{"compound": "Ba2SrHf3O9", "space_group": "P-3m1", "method": "DFT-PBE", "mean atomic volume [Å^3/atom]": 15}
{"compound": "Ga₂PAs", "space_group": "#156", "method": "DFT-PBE", "mean atomic volume [Å^3/atom]": 22}
{"compound": "MgZn₂Te₃", "space_group": "#44", "system": "ε_biax = +3% in the (001) plane", "method": "DFT-r2SCAN", "mean atomic volume [Å^3/atom]": 31}
{"compound": "MgCd3O4", "space_group": "Amm2", "method": "MACE-MPA-0 (machine-learned potential)", "mean atomic volume [Å^3/atom]": 16}
{"compound": "Ag₃VO₄ (silver orthovanadate)", "space_group": "#15", "method": "DFT-PBEsol", "mean atomic volume [Å^3/atom]": 14, "observed": "volume 14.58 Å³/atom (100 K, diffraction)"}
{"compound": "Pt2Ni2GeSi3", "space_group": "Pm", "system": "-0.8% biaxial strain in the (001) plane", "method": "SevenNet-0 (machine-learned potential)", "mean atomic volume [Å^3/atom]": 14}
{"compound": "Hf₃TiN₄", "space_group": "#12", "system": "ε_biax = -0.75% in the (010) plane", "method": "PET-OMat-S (machine-learned potential)", "mean atomic volume [Å^3/atom]": 11}
{"compound": "delta-WN", "space_group": "P-6m2", "system": "-1.6% biaxial strain in the (0001) plane", "method": "SevenNet-l3i5 (machine-learned potential)", "mean atomic volume [Å^3/atom]": 10, "observed": "unstrained WN (P-6m2): volume 10.23 Å³/atom (diffraction)"}